Hg4PbS3Te2 in I4/mmm by PBEsol => density of states within about 0.2 eV of the Fermi level 0.345 states/eV per atom
BaCa3Mg4Sb4H4 in I4mm by r²SCAN => volume 22.3 Å³/atom
SnTi3 in Pm-3m, biaxially strained by -2.4% in the (110) plane by LDA => volume 16.4 Å³/atom
SnTi2Ca2O8 in C2/m, [001] axis strained uniaxially by +3% by LDA (remark: doubtful) => mean electron effective mass 2.05 m_e
alpha-SnSe in Pnma, +3.6% shear strain between [100] and [010] by LDA (VWN) => theoretical band gap 0.55 eV; vs measured: unstrained SnSe (orthorhombic GeS type, Pnma): band gap = 0.9 eV
SnPb5STeSe4 in Cm by PBEsol => volume 28.3 Å³/atom
CoCu2Al4 in C2/m, +3% biaxial strain in the (001) plane by LDA => density of states within about 0.2 eV of the Fermi level 0.520 states/eV per atom
C7H6FN3O4S2 in P1 by r²SCAN+D3(BJ)-ATM => theoretical smallest direct gap 3.870 eV